half-Heusler ScPtSb; PET-OMAD-S (machine-learned potential); polycrystalline shear modulus in the Voigt-Reuss-Hill approximation 53.17 GPa; isotropic Young's modulus in the Voigt–Reuss–Hill (VRH) scheme 137.4 GPa; stiffness matrix element C11 166.4 GPa; stiffness matrix element C12 82.30 GPa; stiffness matrix element C44 62.19 GPa; Poisson's ratio (Hill) 0.292
YLuNi2Sb2 in P-4m2, 1 + 1 superlattice; DFT (PBEsol); bulk modulus B 104 GPa
tellurium dioxide (TeO2) in Fdd2; HSE06 hybrid DFT (remark: doubtful: it relaxed to a cell whose proportions differ from the given one's by over 8%); volume 16.2 Å3/atom; vs experimental value: TeO2 (P41212): volume = 14.70 Å³/atom (diffraction)
lonsdaleite silicon, +1.5% shear strain between [1-100] and [0001]; modified Tersoff (force field); strain energy 0.832 meV per atom; τ_shear 0.887 GPa
La6P2Se3S in C2; BEEF-vdW; D(E) averaged from about 0.4 eV below to about 0.4 eV above EF 0.561 states/eV per atom
ScPt2Zn in Fmmm; r2SCAN meta-GGA; D(E) averaged from about 0.4 eV below to about 0.4 eV above EF 0.291 states/eV per atom
SrLaTi2O6 in I-42m; MACE-MPA-0 (machine-learned potential); volume 12.3 Å3/atom
CdPbSSe in R3m; MACE-MPA-0 (machine-learned potential); ΔEf -0.49 eV per atom